Calculations on B2 HfRu (-1% biaxial strain in the (110) plane) with revPBE yield a density of states within about 0.2 eV of the Fermi level of 0.215 states/eV per atom.
With PBEsol, we obtain for Ag4CuInSn2 [Pm] (-2% biaxial strain in the (010) plane) a volume of 19 Å³ per atom.
With PBE, we obtain for Fe3PtNi2 [P4/mmm] (on the lattice of Fe3PtPd2) a net moment of 1.7 μB per atom.
With PBE0, we obtain for Mg2SnSiO6 [R3] (+1.5% biaxial strain in the (0001) plane) a calculated smallest direct gap of 5.634 eV.
With r2SCAN, we obtain for NaZrS2 [R3m] (remark: doubtful: it includes the strain energy of another functional's geometry) an energy of formation of -1.7 eV per atom.
With PBEsol, we obtain for AgInSe2 [P3m1] a lattice constant a of 4.287 Å, a lattice constant c of 6.924 Å, a density of 5.734 g/cm³ and a mean distance to the nearest neighbour of 2.578 Å. Experiment gives AgInSe2 (chalcopyrite, I-42d) a density of 5.81 g/cm³ (X-ray).
With PBE, we obtain for RhPtO4 [Pmmm] (-2.4% biaxial strain in the (001) plane) a lattice constant a of 3.091 Å, a lattice constant b of 6.290 Å, a lattice constant c of 6.549 Å, a density of 9.440 g/cm³, a mean distance to the nearest neighbour of 1.961 Å and a shortest distance from Rh to its first shell of neighbours of 1.928 Å.
With PBE, we obtain for HfCoNiSi2 [F222] (F222 order) a volume of 13 Å³ per atom.
Calculations on delta-TiN (-0.75% biaxial strain in the (001) plane) with PBE+D3(BJ)-ATM yield a volume of 9 Å³ per atom. Experiment gives unstrained TiN (Fm-3m) a volume of 9.49 Å³/atom (diffraction).
With r²SCAN+rVV10+SOC, we obtain for RbAsF6 [R-3] an energy of formation of -2.7 eV per atom.
With PBEsol, we obtain for Co4GeSi3 [R3] a volume of 11 Å³ per atom.
With LDA, we obtain for Ca3BN3 [P4/mmm] (+2.25% uniaxial strain along [100]) (remark: doubtful) a hole mass (harmonic mean over directions) of 0.608 m_e.
Calculations on LiBiO3 [R-3c] with MACE-MPA-0 (machine-learned potential) (remark: without LO-TO splitting) yield a top optical phonon of 635 cm⁻¹.
Calculations on beta-MgCl2 with PET-OMat-S+D3(BJ) (machine-learned potential) yield a volume of 22 Å³ per atom. In the lab, it shows a volume of 22.68 Å³/atom (diffraction).
Calculations on natrite (Na2CO3) (+1.5% biaxial strain in the (001) plane) with PBEsol yield a mean electron mass of 0.61 electron masses.
With PBE, we obtain for MgCoO2 [Cm] (-0.5% biaxial strain in the (100) plane) a volume of 12 Å³ per atom.